| crystal | space group | functional | result | experiment |
|---|---|---|---|---|
| orthorhombic Cu4Hf2ScSi4 | #71 | r²SCAN | unscreened plasma energy of free electrons 3.39 eV; least unscreened plasma energy over polarisations 2.63 eV; lowest plasmon 17.49 eV; sunlight absorbed by an opaque piece 49 %; daylight through a 10 nm film 21 %; width of hyperbolic range 0.00 eV | - |
| orthorhombic C4H3BF2LiNO4 | #62 | r²SCAN+rVV10 | volume 10.9 Å³/atom | volume 11.53 Å³/atom (110 K, diffraction) |
| BaSnSiSe4 | P21/m | r²SCAN+rVV10 | electron density of states mass 0.61 m_e; effective density of conduction states at 300 K 1.2e+19 per cm³; distance to the next conduction band 0.29 eV; hole mass 1.5 m_e; hole density of states mass 4.0 m_e; effective density of valence states at 300 K 2e+20 per cm³ | - |
| tetragonal CuZrGeAs | #129 | r²SCAN | plasma frequency 3.17 eV; rms Fermi velocity 7.25 ×10⁵ m/s; resistivity times mean free path 37.4 ×10⁻¹⁶ Ω m²; lowest plasma frequency 1.79 eV; highest plasma frequency 3.67 eV; resistivity times mean free path along best axis 29.3 ×10⁻¹⁶ Ω m² | - |
| YHfNi2Al4 | Amm2 | r²SCAN | plasma frequency 3.31 eV; rms Fermi velocity 5.05 ×10⁵ m/s; resistivity times mean free path 25.0 ×10⁻¹⁶ Ω m²; lowest plasma frequency 1.84 eV; highest plasma frequency 3.91 eV; resistivity times mean free path along best axis 17.7 ×10⁻¹⁶ Ω m² | - |
| trigonal ZnTlSbCl6 | #149 | r²SCAN+rVV10 | mean electron mass 1.10 m_e | - |
| monoclinic NaMg3H2As3O12 | #15 | r²SCAN shifted to the HSE06 gap | refractive index at long wavelengths 1.67; electronic permittivity 2.79; refractive index at 589 nm 1.69; birefringence at long wavelengths 0.042; birefringence at 589 nm 0.043; Abbe number 60 | - |
| Ba2PdPt | P21/m | r²SCAN | mean Bader basin volume (Ba) 28.2 Å³; mean Bader basin volume (Pd) 30.4 Å³; mean Bader basin volume (Pt) 33.4 Å³ | - |
| stannite-type HgCu2GeTe4 | - | r²SCAN+rVV10 | colour CIELAB (L*) 65; colour CIELAB (a*) 2; colour CIELAB (b*) -3; colour CIELAB (C*) 4 | - |
| KScGe2Cl8 | P-1 | r²SCAN+rVV10 | mean Bader charge (K) 0.87 e; mean Bader charge (Sc) 2.01 e; mean Bader charge (Ge) 1.19 e; mean Bader charge (Cl) -0.66 e | - |
| hexagonal Au2ScCaSi2 | #187 | r²SCAN | plasma frequency 3.98 eV; rms Fermi velocity 5.06 ×10⁵ m/s; resistivity times mean free path 17.1 ×10⁻¹⁶ Ω m²; lowest plasma frequency 3.79 eV; highest plasma frequency 4.35 eV; resistivity times mean free path along best axis 13.0 ×10⁻¹⁶ Ω m² | - |
| orthorhombic Al2InRhSc3Ge2 | #38 | r²SCAN | mean interband ε2 from 800 to 2500 nm 17 | - |
| ErMn12 | I-4m2 | r²SCAN | interband ε2 (0.5 eV) 32; interband ε2 (0.75 eV) 41; interband ε2 (1 eV) 36; interband ε2 (1.25 eV) 33; interband ε2 (1.5 eV) 27; interband ε2 (2 eV) 17 | - |
| SrCuAs | P63/mmc | r²SCAN | mean Bader basin volume (Sr) 18.8 Å³; mean Bader basin volume (Cu) 18.2 Å³; mean Bader basin volume (As) 30.0 Å³ | - |
| AgPbAsO4 | P-1 | r²SCAN | r2SCAN gap without the coupling 2.42 eV | - |
| monoclinic GaNiLi2O4 | #10 | r²SCAN+U | net moment 0.12 μB/atom | - |
| SrAuSbSe3 | P21/m | r²SCAN+rVV10 | mean Bader basin volume (Sr) 18.5 Å³; mean Bader basin volume (Au) 23.5 Å³; mean Bader basin volume (Sb) 22.4 Å³; mean Bader basin volume (Se) 29.3 Å³ | - |
| cubic La2CaSe4 | #227 | HSE | calculated least direct gap 3.05 eV; calculated band gap with spin-orbit coupling 2.98 eV | - |
| orthorhombic GaZn5Ir2 | #71 | r²SCAN | plasma frequency 4.97 eV; rms Fermi velocity 7.44 ×10⁵ m/s; resistivity times mean free path 15.7 ×10⁻¹⁶ Ω m²; lowest plasma frequency 3.37 eV; highest plasma frequency 6.75 eV; resistivity times mean free path along best axis 9.08 ×10⁻¹⁶ Ω m² | - |
| cubic Li | #229 | r²SCAN | reflectance (450 nm) 96 %; reflectance (550 nm) 97 %; reflectance (633 nm) 97 %; reflectance (650 nm) 97 % | - |
| tetragonal CuTiSb | #139 | r²SCAN | electrons per atom (filled shells, Sb 5p) 3.8; band centre from the Fermi level (filled shells, Sb 5p) -4.31 eV | - |
| monoclinic GaAu3Ca2 | #8 | r²SCAN | absorption of a small sphere in water (400 to 700 nm) 23 μm²/μm³; absorption of a small sphere in water (700 to 1350 nm) 6.9 μm²/μm³ | - |
| rhombohedral Rb2PuB2O6 | #166 | r²SCAN | calculated band gap 1.07 eV | - |
| orthorhombic Zn2Ba | #74 | r²SCAN | width of hyperbolic range 0.00 eV; mean interband ε2 from 800 to 2500 nm 36 | - |